Calculated properties

| formula | symmetry | case | method | result | measured |
|---|---|---|---|---|---|
| Fe₂Sn | Cmmm, #65 | - | DFT (PBE) | density of states within about 0.4 eV of the Fermi energy 0.942 states/eV per atom; maximum local spin moment 2.100 μ_B | - |
| NiGe | Pm-3m | - | SevenNet-l3i5 (machine-learned potential) | volume per atom 12.9 Å3/atom | NiGe (Pnma): volume 13.40 Å³/atom (diffraction) |
| AuAl | Pm3̄m, #221 | - | revPBE+D3(BJ) | volume per atom 15.5 Å3/atom | - |
| GdZn₂ | P6/mmm, #191 | at 3 GPa | DFT (PBE) | net magnetic moment μ 2.57 Bohr magnetons per atom | - |
| GaAl₄P₅ | Imm2, #44 | - | DFT-LDA | volume per atom 20.1 Å3/atom | - |
| Mn9FeGa16 | R3m | - | DFT (PBE) | maximum local spin moment 2.580 μ_B | - |
| zinc-blende AlP | - | - | DFT (PBEsol) | ε_∞ (isotropic average) 8.332; long-wavelength refractive index n_∞ averaged over polarisation directions 2.887; linear birefringence (e-ray index minus o-ray index) 0.000 | electronic permittivity 7.54, refractive index 3 (zincblende, 300 K) |
| NbCo | Pm-3m | -0.5% uniaxial strain along [111] | DFT (PBEsol) | density of states within about 0.4 eV of the Fermi energy 1.146 states/eV per atom; maximum local spin moment 1.121 μ_B; strain energy 0.221 meV/atom; σ (uniaxial, tension positive) -0.760 GPa | - |
| Bi2O2S | I4/mmm | - | DFT (PBE) | volume per atom 18.5 Å3/atom | - |
| RbBi₂ | Fd3̄m, #227 | - | DFT (PBEsol) | volume per atom 36.1 Å3/atom | - |
| Mo4Se7Te | Cm | +1% uniaxial strain along [001] | r²SCAN+D3(BJ) | longest Te–X distance (X = first-shell neighbor) 2.708 Å; ⟨ε_⊥⟩ -0.189 % | - |
| wurtzite GaP | - | - | r2SCAN meta-GGA | lowest zone-centre optic mode frequency (negative when imaginary) 81.72 cm^-1; ε_∞ (isotropic average) 9.188 | GaP (F-43m): electronic permittivity 9.075 (single crystal) |